DFT results

CoMn2O4 (No. 88) / r2SCAN+U / V/N 10.8 Å³ per atom
Tl2AgBSe4 (No. 2) / r2SCAN+rVV10 / V/N 26.5 Å³ per atom
tetragonal TlS (No. 140) / optB86b-vdW / E_form -0.25 eV per atom [expt.: formation enthalpy = -52.72 kJ/mol (298 K)]
K2PbO3 (C2/m) / DFT-r2SCAN / V/N 16.3 Å³ per atom [expt.: K2PbO3 (P63/mcm): volume = 15.87 Å³/atom (diffraction)]